Simulation summary

crystal	symmetry	case	theory	result	experimental value
Mn₂HfP₂	I4/mmm, No. 139	-	PBEsol	ΔH_f -0.92 eV/atom	-
LaAgO3	Ama2	-	PBEsol0	calculated band gap E_g 3.41 eV	-
WN₂	P6̄m2, No. 187	-	PBEsol	ΔH_f -0.52 eV/atom	-
ordered InBr₀.₅Cl₀.₅	Pmmn, No. 59	(4,4) superlattice	PET-OMat-S (machine-learned potential)	average volume per atom 35.7 A^3/atom	-
MnP-type IrSi	-	-	r²SCAN	average volume per atom 14.2 A^3/atom	volume = 13.99 Å³/atom (diffraction)
antifluorite Mg₂C	-	-	r²SCAN	photon energy at which the absorption coefficient reaches 10 μm⁻¹ 2.731 eV; R at 589 nm 27.49 %; n(589 nm) 3.200; k at 589 nm 0.108; n(193 nm) 2.397; k at 193 nm 1.653	-
Pt₂TiSe₃S₃	R3, No. 146	(1,1) superlattice	rev-vdW-DF2	directionally averaged hole effective mass (harmonic mean) 0.953 m₀	-
L10 PtV	-	-	PBEsol	ΔH_f -0.59 eV/atom	-
Rh2CoPt3	Cmmm	-	SevenNet-l3i5 (machine-learned potential)	elastic Debye temperature θ_D 313.6 K	-
Al₂MoCrV₂Nb₂	Pmn2₁, No. 31	(2,2) superlattice	PBEsol	ΔH_f -0.12 eV/atom	-
ordered Ba₀.₅Sr₀.₅AuP	I4̄m2, No. 119	(1,1) superlattice	HSE12s	density of states within about 0.4 eV of the Fermi energy 0.154 states/eV per atom	-
LuLaCa₄Ge₂N₂	P4/mmm, No. 123	(1,1) superlattice	PBEsol	ΔH_f -0.99 eV/atom	-